Computed values

TiPtAl2 (P4/mmm, no. 123) by DFT-LDA → theoretical bandgap energy 0.0 eV
Hg2Mg4S3Se3 (P3m1, no. 156) by GW (G0W0 from r²SCAN) → theoretical bandgap energy 1.9 eV
Ca6GeO8 (Fm-3m, no. 225) by HSE → theoretical bandgap energy 4.3 eV
Mg3BN3 (P4/mmm), +0.8% biaxial strain in the (001) plane by optB88-vdW (remark: doubtful: the gap is so narrow that the bands may be crossed or inverted) → theoretical bandgap energy 0.1 eV
NbCo (P4/mmm, no. 123) by GGA-PBEsol → theoretical bandgap energy 0.0 eV
yttrium orthoaluminate perovskite, ε = +2.4% along [100], all other strain components zero by HSE → theoretical bandgap energy 7.3 eV
BaPt3 (R-3m, no. 166), ε_[11-20] = -4.5%, uniaxial by HSE12 → theoretical bandgap energy 0.0 eV
Hf2TiSe3Te3 (P3m1, no. 156), ε_[11-20] = +1.5%, uniaxial by v2-sregTM → theoretical bandgap energy 0.0 eV
B2AsP (Cm, no. 8) by HISS → theoretical bandgap energy 2.0 eV
CdPb2S3 (Immm), +1.6% biaxial strain in the (001) plane by GW (G0W0 from r²SCAN) → theoretical bandgap energy 1.3 eV
TlTeS (P1, no. 1) by r²SCAN+SOC → theoretical bandgap energy 1.0 eV
Cu2GaBO4 (I-4, no. 82) by HSE (remark: doubtful) → theoretical bandgap energy 1.6 eV
β-lead(II) oxide (Pbcm, no. 57), -0.5% equibiaxial strain in (100) by HSE → theoretical bandgap energy 2.9 eV; vs experiment: unstrained PbO (orthorhombic beta, Pbcm): band gap = 2.5 eV
Pt2Se2ClF3 (P1, no. 1), fixed Pt2Te2ClF3 cell by vdW-DF3-opt1 → theoretical bandgap energy 1.4 eV
Hf4SnS6Se4 (P3m1, no. 156) by HSE06+D3(BJ) → theoretical bandgap energy 1.2 eV
Ti6PdSb2 (P-62m, no. 189) by optB86b-vdW → theoretical bandgap energy 0.0 eV
Sb2S2Se (R-3m) by TASK → theoretical bandgap energy 1.2 eV; vs experiment: Sb2S2Se (alloy, Pnma): band gap = 1.42 eV (film, optical transmission)
cadmium aluminate (CdAl2O4) (P-42m, no. 111) by B3LYP → theoretical bandgap energy 4.3 eV
GeSi3 (R3m, no. 160), +0.8% equibiaxial strain in (0001) by WC → theoretical bandgap energy 0.4 eV
Zr4NiSn (I422, no. 97) by HSEsol → theoretical bandgap energy 0.0 eV
CsK2TlCl4 (P2/m, no. 10), +0.8% equibiaxial strain in (001) by HSE → theoretical bandgap energy 5.1 eV
Sc2InGaN4 (Cmmm, no. 65), +3.6% equibiaxial strain in (100) by BLYP → theoretical bandgap energy 0.0 eV
RuNiCuGa (F-43m) by LAK → theoretical bandgap energy 0.0 eV
Ga2AlP3 (I-4m2) by HSE → theoretical bandgap energy 2.3 eV